Calculated properties

Li2AcAlTeSe2S [P1]
functional: r2SCAN
ρ: 4.928 g/cm^3
average nearest-neighbour interatomic distance: 2.510 angstrom
unit-cell parameter a: 6.247 angstrom
unit-cell parameter b: 6.255 angstrom
c lattice constant: 6.481 angstrom
mean Se–neighbor distance (3 nearest neighbors): 2.539 angstrom

Cl6 Ge1 K2 Zn1 [#146]
functional: r2SCAN
remark: doubtful: two programs disagree under PBEsol
calculated VBM–CBM gap: 4.06 eV

Cu1 Nb1 [#123]
functional: PBEsol
average DOS within approximately ±0.2 eV of the Fermi level: 0.813 states/eV per atom
mean Fermi velocity ⟨vF⟩: 5.529 10⁵ m/s
polycrystalline shear modulus in the Voigt-Reuss-Hill approximation: 59.61 GPa
E_VRH: 161.2 GPa
C11: 257.5 GPa
C12: 141.4 GPa

LuAlO3 (LuAP) [#161]
functional: DD-RSH-CAM
calculated minimum direct band gap: 8.568 eV

Br1 Ca2 Sb1 [#166]
functional: PET-OMAD-S (machine-learned potential)
bulk modulus B0: 27 GPa

BaPt2Cd [R-3m]
functional: PBEsol
C13: 14.48 GPa
C33: 90.83 GPa
C44: 10.74 GPa
polycrystalline Poisson's ratio ν (Hill average): 0.308
longitudinal sound speed in the polycrystalline material: 3.040 km/s
isotropic aggregate VS: 1.600 km/s

infinite-layer SrCuO2 [#123], +1.5% uniaxial strain along [100]
functional: HSEsol
remark: without LO-TO splitting
highest-frequency Γ mode without LO–TO splitting: 557 cm-1
measured: unstrained SrCuO2 (Cmcm): highest zone-centre phonon 580 cm⁻¹ (single crystal, polarized far-infrared reflectivity fit)

ordered In0.6Al0.4As [#160]
functional: r2SCAN
lowest q = 0 optical phonon frequency ν_opt (minus sign if imaginary): 35.35 cm-1
average lattice thermal conductivity at 300 K: 17.63 W/m·K
in-plane (⊥ c) lattice thermal conductivity at 300 K: 21.11 W/m·K
average κL at 300 K (isotopically pure): 17.65 W/m·K